ordered W0.5Mo0.5S2 [P-6m2], +1.5% (0001) biaxial strain
functional: PBE0@PBE
calculated band gap: 1.91 eV
measured: unstrained W0.5Mo0.5S2 (alloy, P63/mmc): band gap 1.4 eV (photoluminescence at ambient conditions)

GaN6Sc5 [P4/mmm], -2% (001) biaxial strain
functional: DFT-PBE
calculated band gap: 0.00 eV

ordered In0.5Ga0.5S0.5Se0.5 [P3m1]
functional: DFT-HSE06
calculated band gap: 1.53 eV

K2O3PbSn [C2], +2% equibiaxial strain in (001), other strain components zero
functional: HSE06@PBE
remark: doubtful: the step to a band edge, which was taken from another method's bands, may not hold here
calculated band gap: 1.98 eV

P2Th [P4/nmm], using the ThAs2 cell parameters
functional: DFT-PBEsol
calculated band gap: 0.00 eV

ordered Sn0.5Ge0.5 [Pmna], -0.5% (001) biaxial strain
functional: rSCAN
calculated band gap: 0.00 eV

SnGeO4 [I41/a]
functional: DFT-PBEsol
calculated band gap: 1.20 eV

monoclinic aluminum orthoniobate
functional: DFT-PBEsol
calculated band gap: 3.57 eV

wurtzite indium monophosphide, under 0.5 GPa
functional: GLLB-SC
calculated band gap: 1.31 eV
measured: InP (P63mc): band gap 1.42 eV (nanostructure, 300 K, photoluminescence)

AsB2N [Pmm2]
functional: GFN1-xTB (tight binding)
remark: doubtful: it relaxed to a cell whose proportions differ from the given one's by over 8%
calculated band gap: 0.12 eV

LiAgGeO3 [Pmm2]
functional: PBE0@PBE
calculated band gap: 2.66 eV

In2Ga3AlP6 [P3m1]
functional: DFT-r2SCAN
calculated band gap: 1.17 eV

ScCu2GaO4 [P-3m1], on the lattice of ScCu2InO4
functional: DFT-PBEsol
calculated band gap: 0.50 eV

PbZrO3 [P4mm]
functional: DFT-PBE
calculated band gap: 2.22 eV

Au3Pd [Pm-3m], on the lattice of Au3Cu
functional: DFT-PBEsol
calculated band gap: 0.00 eV

ordered AlSb0.5As0.5 [P-4m2]
functional: WC+SOC
calculated band gap: 0.44 eV

anatase-type zirconium(IV) oxide, -0.75% uniaxial deformation along [001]
functional: PBE0@PBE
calculated band gap: 6.58 eV
measured: unstrained ZrO2 (phase not stated): band gap 5.8 eV

O8SSc8Te3 [P4/mmm]
functional: DFT-PBEsol
remark: doubtful: the gap is so narrow that the bands may be crossed or inverted
calculated band gap: 0.03 eV

B2 WMo [Pm-3m], at 6 GPa
functional: LAK
calculated band gap: 0.00 eV

HfGeO4 (hafnium germanate) [P-421m], +2.4% equibiaxial strain in (001), other strain components zero
functional: PBE0@PBE
calculated band gap: 4.66 eV

Pd3Ni4 [R3m], no spin
functional: SCAN
calculated band gap: 0.00 eV

w-boron nitride, +1.6% (11-20) biaxial strain
functional: GW (G₀W₀@PBE)
calculated band gap: 6.65 eV
measured: unstrained BN (phase not stated): band gap 6.4 eV (300 K, indirect)

ordered W0.5Mo0.5S0.5Se1.5 [P3m1], [1-100]–[11-20] shear strain: +3%
functional: rev-vdW-DF2
calculated band gap: 0.80 eV

Co2FeTl [Fm-3m], using the Co2FeAl cell parameters
functional: DFT-PBEsol
calculated band gap: 0.00 eV